Computed values

Q: What does HSE give for KCs2AsF6 (Fm-3m)?
A: The mean atomic volume is 20.2 Å³/atom.

Q: What does MS-B86bl give for Ag (Fm-3m) (-1.5% equibiaxial strain in (110)) (remark: doubtful)?
A: The ΔE vs. the undeformed cell is 3.726 meV/atom.

As measured, unstrained ZnBaO2 (P3121) has a volume of 17.00 Å³/atom (diffraction).
Q: What does rigid-ion Morse (force field) give for ZnBaO2 (P3121) (-1.6% equibiaxial strain in (10-10))?
A: The mean atomic volume is 16.8 Å³/atom.

Q: What does MACE-MPA-0 (machine-learned potential) give for Ga3Ni2Ti3 (P-62m)?
A: The lowest zone-centre optic mode frequency (negative when imaginary) is 113.4 cm⁻¹.

Experimentally, unstrained ZnTe (F-43m) has a band gap of 2.39 eV (2 K).
Task: estimate the r2SCANh result for ZnTe (P6422) (-3% equibiaxial strain in (10-10)).
Answer: calculated Eg 1.37 eV

Q: What does HSE give for Ga2BN3 (Imm2) (at 2.5 GPa)?
A: The calculated Eg is 4.18 eV.

Task: estimate the SCAN+rVV10 result for YLaK2O4 (P2/m).
Answer: mean atomic volume 17.0 Å³/atom

Task: estimate the EAM (force field) result for TaCo2Al (Fm-3m) (+1% biaxial strain in the (001) plane, other dimensions held).
Answer: ΔE vs. the undeformed cell 2.181 meV/atom and average in-plane stress (tensile positive) 2.454 GPa